Calculated properties

Q: What does SG4 give for the calcium gold mercury antimonide Ca₃Au₂Hg₂Sb₄ in P3̄m1?
A: The volume is 26.0 Å³/atom.

Task: estimate the SCAN+rVV10 result for Sb₄Te₃ in R3̄m.
Answer: volume 31.2 Å³/atom
In experiments on it, the volume is 31.50 Å³/atom (293 K, diffraction).

Q: What does r2SCAN give for Heusler Fe₂MnSi (biaxially strained by -1.5% in the (001) plane)?
A: The volume is 10.6 Å³/atom.
When unstrained Fe2MnSi (Fm-3m) is measured, the volume is 10.92 Å³/atom (diffraction).

Task: estimate the PET-MAD-S 1.6 (machine-learned potential) result for Pb2HfTiO6 in P4/mmm (P4/mmm order with 33% unlike pairs).
Answer: volume 13.2 Å³/atom